| Compound | Method | Remark | Maximum zone-center phonon frequency (no LO-TO splitting) [1/cm] | observed |
|---|---|---|---|---|
| gallium monophosphide | DFT (LDA) | without LO-TO splitting | 365 | highest zone-centre phonon 364.8 cm⁻¹ (far-infrared ellipsometry) |